Simulation summary

According to r²SCAN, zinc blende aluminum arsenide in F-43m (biaxial ε_∥ = -2.4%, (110) plane) has a theoretical smallest direct gap of 2.695 eV. When unstrained AlAs (zincblende, F-43m) is measured, the smallest direct gap is 3.03 eV (300 K, excitonic gap, high impurity content, photoluminescence). According to GGA-PBEsol, InAlO3 in R3m (+2.4% biaxial strain in the (0001) plane) has a theoretical smallest direct gap of 2.193 eV. At the HSE06@PBE level, lithium antimonide (Li3Sb) in Fm-3m (biaxial ε_∥ = +1.6%, (001) plane) shows a theoretical smallest direct gap of 2.929 eV. As measured, Li3Sb (Fm-3m) has a smallest direct gap of 3.1 eV (film, optical). At the GW (G0W0 from PBE) level, rutile tin dioxide shows a theoretical smallest direct gap of 2.277 eV. When SnO2 (P42/mnm) is measured, the band gap is 3.8 eV (rutile, powder, UV-vis-NIR diffuse reflectance). At the HSE06@PBE level, calcite CaCO3 in R-3c shows a theoretical smallest direct gap of 7.382 eV. According to HSE06@PBE, NaZnAs in P4/nmm (-1.5% biaxial strain in the (001) plane) has a theoretical smallest direct gap of 1.224 eV. At the HSE06@PBE level, ordered Mg0.5Zn0.5O in P3m1 shows a theoretical smallest direct gap of 3.592 eV. Experiment gives Mg0.5Zn0.5O (alloy, P63mc) a band gap of 4.5 eV (film). According to HSE, zinc blende ZnS in F-43m has a theoretical smallest direct gap of 3.494 eV. Measurements on it find a band gap of 3.6 eV (sphalerite). At the GGA-PBE level, cubic cesium cadmium bromide shows a theoretical smallest direct gap of 0.917 eV. Experiment gives CsCdBr3 (P63/mmc) an optical gap of 4.1 eV (experimental value quoted from earlier work). At the PBE0@PBE level, cubic diamond (carbon) ((001) plane strained biaxially by +1.6%, remaining dimensions unchanged) shows a theoretical smallest direct gap of 7.238 eV. Measurements on unstrained C (diamond, Fd-3m) find a smallest direct gap of 7.12 eV (single crystal, 133 K, reflectance). According to GW (G0W0 from LDA), KMgBi in P4/nmm has a theoretical smallest direct gap of 0.753 eV. As measured, it has a band gap of 0.02 eV (single crystal, 5.2 K, scanning tunnelling spectroscopy). According to GGA-PBEsol, SrMg2Sb2 in P-3m1 (fixed CaMg2Sb2 cell) has a theoretical smallest direct gap of 1.398 eV. According to HSE06@PBE, cubic BAs in F-43m has a theoretical smallest direct gap of 4.098 eV. In the lab, it shows a smallest direct gap of 4.12 eV (zinc blende, 300 K, spectroscopic ellipsometry). According to GW (G0W0 from PBE), ScGaN2 in P3m1 (on the lattice of ScInN2) has a theoretical smallest direct gap of 1.968 eV. At the HSE06@PBE level, CuAu-type In0.5Ga0.5P shows a theoretical smallest direct gap of 1.768 eV. Experimentally, In0.5Ga0.5P (alloy, F-43m) has a band gap of 1.9 eV (298 K, direct, random alloy (disordered Ga/In)). According to GW (G0W0 from PBE), rock salt sodium bromide (at 2 gigapascals) has a theoretical smallest direct gap of 6.893 eV. As measured, NaBr (Fm-3m) at ambient pressure has a band gap of 7.4 eV.